At the PBE level, cubic TlPbI₃ [No. 221] (at 6 GPa) (remark: without LO-TO splitting) shows a highest zone-center phonon of 155 cm-1. According to PBEsol, GaP [R-3m] (+2% biaxial strain in the (11-20) plane) (remark: without LO-TO splitting) has a highest zone-center phonon of 437 cm-1. In the lab, unstrained GaP (zinc blende, F-43m) shows a highest zone-centre phonon of 367 cm⁻¹ (Raman spectroscopy). At the PET-OMat-S (machine-learned potential) level, tetragonal HfRuNiSi₂ [No. 119] (remark: without LO-TO splitting) shows a highest zone-center phonon of 515 cm-1. According to PBE, beta-TeO₃ (at 10 GPa) (remark: without LO-TO splitting) has a highest zone-center phonon of 810 cm-1. At the PET-MAD-S 1.6 (machine-learned potential) level, rhombohedral TaSi₄CGe₄ [No. 160] (remark: without LO-TO splitting) shows a highest zone-center phonon of 734 cm-1. At the MACE-MPA-0 (machine-learned potential) level, GeInSbS4 [I-4m2] (remark: without LO-TO splitting) shows a highest zone-center phonon of 268 cm-1. At the PBEsol level, monoclinic CuInF₄ [No. 12] (ε_biax = -2.4% in the (001) plane) (remark: without LO-TO splitting) shows a highest zone-center phonon of 452 cm-1. According to PET-OMat-S (machine-learned potential), orthorhombic TaMoGeSi₃ [No. 38] (remark: without LO-TO splitting) has a highest zone-center phonon of 364 cm-1. At the PBE level, tetragonal TiSnO₄ [No. 119] (remark: without LO-TO splitting) shows a highest zone-center phonon of 733 cm-1. According to PBEsol, elpasolite Cs₂LiYCl₆ (remark: without LO-TO splitting) has a highest zone-center phonon of 281 cm-1. At the PBEsol level, IrO2 [P42/mnm] (+2% uniaxial strain along [001]) (remark: without LO-TO splitting) shows a highest zone-center phonon of 749 cm-1. Measurements on unstrained IrO2 (rutile, P42/mnm) find a highest zone-centre phonon of 752 cm⁻¹ (Raman scattering). According to LDA, trigonal AlInN₂ [No. 156] (remark: without LO-TO splitting) has a highest zone-center phonon of 723 cm-1. At the PET-OMat-S (machine-learned potential) level, rhombohedral Cu₂Co₃Ni₃ [No. 166] (remark: without LO-TO splitting) shows a highest zone-center phonon of 264 cm-1. According to PBEsol, monoclinic Ge₃TiO₈ [No. 12] (at the lattice parameters of Ge₃SiO₈) (remark: without LO-TO splitting) has a highest zone-center phonon of 896 cm-1. According to PET-OMat-S (machine-learned potential), Mg3Zn3In4N8 [C2] (remark: without LO-TO splitting) has a highest zone-center phonon of 585 cm-1. At the PBE level, orthorhombic HfSi₂ [No. 70] (remark: without LO-TO splitting) shows a highest zone-center phonon of 369 cm-1.